Simulation summary

Crystal & Symmetry & System & Functional & Remark & Result & experiment \\
\hline
monoclinic Si3CO8 & No. 5 & biaxial ε∥ = -1.5%, (001) plane & PBEsol & - & mean electron mass 0.52 electron masses & - \\
Ge2Cd2SeTe3 & Pmmm & - & LDA & - & volume 25.0 Å³ per atom & - \\
Mg2SbI & P-6m2 & at 0.5 GPa & WC & - & density of states at the Fermi level 0.110 states/eV per atom & - \\
body-centered tetragonal indium & - & - & r²SCAN & - & volume 26.4 Å³ per atom & volume = 26.14 Å³/atom (diffraction) \\
rhombohedral manganese(II) titanate & No. 161 & at a pressure of 4 GPa & PBEsol & doubtful & hole mass (harmonic mean over directions) 4.208 m_e & - \\
InGaN2 & P3m1 & +1% uniaxial strain along [0001] & PBE & - & energy relative to the unstrained cell 1.007 meV/atom; uniaxial stress, positive in tension 2.430 GPa & - \\
cubic calcium tin oxide & - & at a pressure of 1.5 GPa & GLLB-SC & - & mean electron mass 0.28 electron masses & - \\
tetragonal W2TiGeSi5 & No. 107 & biaxial ε∥ = +2%, (001) plane & LDA & - & density of states within about 0.2 eV of the Fermi level 0.253 states/eV per atom & - \\
trigonal HfSi5C6 & No. 156 & - & MACE-MPA-0 (machine-learned potential) & without LO-TO splitting & top optical phonon 840 cm⁻¹ & - \\
orthorhombic silver indium tin antimonide Ag4In2SnSb & No. 25 & - & MACE-MPA-0 (machine-learned potential) & - & volume 22.5 Å³ per atom & - \\
SC16 aluminum arsenide & - & - & GFN1-xTB (tight binding) & - & volume 19.4 Å³ per atom & AlAs (F-43m): volume = 22.67 Å³/atom (diffraction) \\
tetragonal PdCd2 intermetallic & No. 140 & - & PBEsol & - & volume 19.2 Å³ per atom & - \\